Calculated properties

compound; symmetry; system; functional; remark; result; experiment
Cr₂B₃; Cmcm; -; r2SCAN+rVV10; -; enthalpy of formation -0.35 eV atom⁻¹; -
YAuSnS₃; Cmcm; -; WC; doubtful: it includes the strain energy of another functional's geometry; enthalpy of formation -1.08 eV atom⁻¹; -
Cs2MgSnSe4; I-42m; on the lattice of Cs2MgSnTe4; PBEsol; -; "Hill shear modulus 5.63 GPa; Young's modulus (Voigt–Reuss–Hill average) 13.62 GPa; elastic stiffness constant C11 14.85 GPa; elastic stiffness constant C12 3.18 GPa; elastic stiffness constant C13 -1.94 GPa"; -
Fe₅Pt₄Ni; Pmmm; -; MACE-MPA-0 (machine-learned potential); -; volume per atom 13.6 A^3/atom; -
SrRuFeO6; P-31c; -; PBEsol; doubtful; "aggregate shear-wave velocity V_S 3.010 km s⁻¹; θ_D from elastic constants 429.2 K"; -
MgSrCaFeO₆; F-43m; -; SCAN; -; "N(E) within ~0.2 eV of E_F 0.306 states/eV per atom; spin polarisation of the electronic states near the Fermi level -99.93 %; largest on-site spin moment 2.342 μB"; -
La₂AgAuO₄; P-1; -; SCAN; doubtful; harmonic mean of the directional hole effective masses 0.846 mₑ; -
CdS; R3m; -; HSE06; -; computed energy gap 2.19 eV; CdS (hexagonal (greenockite)): band gap 2.42 eV (direct)
Hf₄SnC₂As; P-6m2; -; r²SCAN; -; "unit-cell edge length a 3.382 Å; length of lattice vector c 13.36 Å; ρ_calc 11.70 g/cc; ⟨d_NN⟩ 2.446 Å"; -
FeRh4ZnPb2; P4/mmm; -; MACE-MPA-0 (machine-learned potential); without LO-TO splitting; highest optical phonon frequency at Γ 177 cm^-1; -
ZnInPS; R3m; -; MACE-MPA-0+D3(BJ) (machine-learned potential); -; "elastic stiffness constant C44 24.20 GPa; VRH Poisson's ratio 0.328; longitudinal sound speed in the polycrystalline material 4.838 km s⁻¹; aggregate shear-wave velocity V_S 2.446 km s⁻¹; θ_D from elastic constants 288.2 K"; -
Mg₃SnSi₂O₈; C2/m; -; HSE06; -; enthalpy of formation -2.50 eV atom⁻¹; -
PtPdTe₃Se; P3m1; -; PBEsol+DMFT; -; "largest paramagnetic-state d-shell local moment at long times 0.048 μB; largest instantaneous d-shell magnetic moment 0.865 μB; mass enhancement m*/m 1.021"; -
SiGe₅O₁₂; Cm; at 4.5 GPa; evGW0@r2SCAN; -; computed energy gap 7.01 eV; -
Hg₃Zn₃Se₄Te₂; P3m1; -4.5% uniaxial strain along [0001]; HSEsol; -; computed direct gap E_g,dir 0.509 eV; -
C₁₀H₁₆N₂O₃Te₄; C2/c; -; PBEsol+D3; doubtful: it includes the strain energy of another functional's geometry; enthalpy of formation -0.08 eV atom⁻¹; -
Sr₄AuHg₃; Pmm2; -; PBEsol; doubtful: it relaxed to a cell whose proportions differ from the given one's by over 8%; "N(E) within ~0.2 eV of E_F 0.831 states/eV per atom; Hill shear modulus 10.67 GPa; Young's modulus (Voigt–Reuss–Hill average) 28.78 GPa; VRH Poisson's ratio 0.349; longitudinal sound speed in the polycrystalline material 2.454 km s⁻¹; aggregate shear-wave velocity V_S 1.181 km s⁻¹"; -
NaIF₆; R-3m; -; PBEsol; -; enthalpy of formation -1.86 eV atom⁻¹; -
PdAg₃; P6₃/mmc; -; r²SCAN; -; enthalpy of formation -0.06 eV atom⁻¹; -
Sc₃Cu₂Cd; P4/mmm; -; HSE06; -; enthalpy of formation -0.30 eV atom⁻¹; -
Ca₃Ga₂O₆; I4/mmm; -1% uniaxial strain along [100]; HSE06; -; "computed direct gap E_g,dir 4.092 eV; optical transition energy (median) 10.36 eV"; -
MgLa₂FeO₆; R-3; -; r²SCAN; -; largest on-site spin moment 1.811 μB; -
ZrPdGe; P6₃mc; -; PET-OMAD-S (machine-learned potential); -; lowest Γ-point phonon frequency excluding acoustic modes (imaginary reported as negative) 110.4 cm^-1; -
rocksalt GeS; Fm-3m; -; r2SCAN+SOC; -; volume per atom 19.6 A^3/atom; GeS (Pnma): volume 20.48 Å³/atom (diffraction)